Computed values

(01-12)-oriented Sc5Zr3N8 surface (space group R-3m)
functional: BEEF-vdW, on RPBE's structures
O adsorption energy (BEEF-vdW): -0.32 eV

(001)-oriented Ca5Sn2Bi surface (space group I4/mcm)
functional: DFT (r2SCAN)
r2SCAN energy change on adsorption of NH3 without dissociation: -0.92 eV

TiSnO4 (space group Cmmm)
functional: an optimally tuned hybrid (PBE-based, with a spin-orbit correction)
computed Eg^dir − Eg (optimally tuned hybrid): 0.00 eV

(210)-oriented V6CrSi surface (space group Pm-3)
functional: DFT (r2SCAN)
surface energy σ: 2.64 J m-2

AuGeTe (space group P213), elements: metals
functional: r2SCAN+rVV10
lowest energy change on exchanging the positions of two dissimilar atoms: 0.59 eV

YCoC2 (space group Amm2)
functional: DFT (r2SCAN)
net spin moment: 0.00 μ_B/atom

(11-20)-oriented Ge8Te7Se surface (space group R3m)
functional: r2SCAN+rVV10
surface energy σ: 0.47 J m-2

Sr4Ti5Si4O22 (space group C2/m), neutral O vacancy, O-rich
functional: DFT (r2SCAN)
formation energy: 4.43 eV

(110)-oriented Mo2PtAs surface (space group C2/m), slab: large
functional: learned potential, on a structure that it relaxed and DFT didn't
ΔE_N* (MLFF energy and relaxation, not DFT-relaxed): -0.44 eV
ΔE_O* (MLFF energy and relaxation, not DFT-relaxed): -0.65 eV
adsorption energy of N relative to that of O from a machine-learned potential, on a structure relaxed with that potential rather than DFT: 0.206 eV

Ti4VGa3 (space group I4/mmm)
functional: DFT (r2SCAN)
modulus of rigidity: 57 GPa
Young's modulus (Y): 150 GPa

LiTiCoGe (space group F-43m)
functional: DFT-PBEsol
net spin moment: 0.00 μ_B/atom

scandium monotelluride (space group P63/mmc)
functional: DFT-PBEsol
V/N: 24.4 Å^3/atom
observed: volume 24.71 Å³/atom (293 K, diffraction)

BaLa8CoSi6O26 (space group P3)
functional: r2SCAN+U
remark: the magnetic order is undecided
net spin moment: 0.07 μ_B/atom

U2Os3Al (space group R-3m)
functional: DFT (r2SCAN)
computed band gap: 0.00 eV

NaBa3TaO6 (space group R-3c)
functional: hybrid DFT (HSE06)
computed band gap: 4.96 eV

CuAl2-type dichromium boride
functional: DFT (r2SCAN)
mass density: 6.88 g/cm^3
formation energy with respect to competing phases: 66 meV per atom
cohesive energy: 4.61 eV/atom
Fermi-level density of states: 0.71 per eV per atom
observed: density 6.53 g/cm³ (CuAl2 type, theoretical (X-ray) density)

RhHg7As16 (space group P1)
functional: r2SCAN+rVV10
net spin moment: 0.00 μ_B/atom

tetragonal BaC2 (space group I4/mmm)
functional: DFT (r2SCAN)
ΔHf: -0.09 eV/atom
observed: formation enthalpy -18 kcal/mol, or -0.26 eV/atom (298 K)

CaPt2Al2 (space group I4/mmm)
functional: DFT (r2SCAN)
ΔHf: -1.11 eV/atom

Bi12GeO20 (space group I23)
functional: r2SCANh
computed band gap: 3.65 eV
observed: band gap 3.25 eV (optical)

MAX-phase niobium gallium carbide, dilute Ti impurity
functional: DFT (r2SCAN)
solution enthalpy ΔH_sol of titanium: -1.41 eV
solution energy of Ti at the solubility limit: 0.00 eV
misfit volume of Ti: 0.3 Å^3

ζ-niobium pentoxide
functional: DFT (r2SCAN)
mass density: 5.22 g/cm^3
formation energy with respect to competing phases: -75 meV per atom
cohesive energy: 6.73 eV/atom
observed: density 5.29 g/cm³ (B, X-ray); Nb2O5 (phase not stated): cohesive energy 6.85 eV per atom (atomization enthalpy at 298 K, from measured heats, thermochemical cycle)

(100)-oriented gold surface, slab: large
functional: DFT (r2SCAN)
adsorption energy E_ads of H at the r2SCAN level: 0.08 eV
adsorption energy E_ads of Cl at the r2SCAN level: -0.46 eV
E_ads(H) − E_ads(Cl) (r2SCAN): 0.54 eV

Sr4Ga3Si (space group Pmm2)
functional: DFT (r2SCAN)
computed band gap: 0.00 eV

Nb4O5 (space group P42/nmc)
functional: r2SCAN+rVV10
modulus of rigidity: 128 GPa
Young's modulus (Y): 328 GPa

Zr2Pd (space group I4/mcm), (312) surface
functional: r2SCAN+rVV10
surface energy σ: 2.04 J m-2

Be2Si2AsP3 (space group C2), aluminum interstitial
functional: a hydrogen-like model (on r2SCAN's band mass)
remark: a hydrogen-like estimate
EC − ED: 0.05 eV

Zr4Pd2N (space group Fd-3m)
functional: RPBE
remark: −3.43 eV and −3.06 eV on other faces
ΔE_O (RPBE): -3.329 eV

YMg11Ni (space group C2/m)
functional: DFT (r2SCAN)
mass density: 2.44 g/cm^3
formation energy with respect to competing phases: 35 meV per atom
cohesive energy: 2.16 eV/atom
Fermi-level density of states: 0.53 per eV per atom

Y2PtGe (space group P21/m), interstitial H
functional: DFT (r2SCAN)
H–host binding energy for a single guest atom: 0.24 eV
change in cell volume induced by one extra hydrogen atom: -0.7 Å^3
net cell magnetic moment change ΔM for one added H atom: 0.00 Bohr magnetons

Sc2CS (space group P63/mmc)
functional: r2SCAN+rVV10
V/N: 15.2 Å^3/atom

Y7V8WO32 (space group I-4)
functional: r2SCANh
V/N: 11.4 Å^3/atom